crystal, space group, system, theory, result, lab value
C7H4Cl2O, "P2_1, No. 4", -, rVV10, volume 12.1 Å^3/atom, "volume = 12.56 Å³/atom (120 K, diffraction)"
C10Br8N2, P21/c, at 1 GPa, DD-RSH-CAM, calculated bandgap 4.40 eV, -
potassium actinium bismuth selenide (K2AcBiSe4), "P2/m, No. 10", -, PET-MAD-S 1.6 (machine-learned potential), E_f -1.46 eV per atom, -
germanium disulfide, "P4_12_12, No. 92", -, r2SCAN-L, volume 23.7 Å^3/atom, GeS2 (I-42d): volume = 22.88 Å³/atom (diffraction)
InB3NP3, "Pm, No. 6", at a pressure of 3 GPa, r²SCAN, distance from nitrogen to the furthest atom in its first coordination sphere 1.508 Å; relative change in volume ΔV/V0 -2.950 %, -
Ca2AlNbO6, Fm-3m, -, WC, average electron effective mass 0.76 m_0, -
niobium phosphide, "Pnma, No. 62", -, HSE, density of states within about 0.4 eV of the Fermi energy 0.353 states/eV per atom, -
tin monoselenide, "I4/mmm, No. 139", using the PbSe cell parameters, HSE, calculated bandgap 0.68 eV, "unstrained SnSe (B29, Pnma): band gap = 0.88 eV"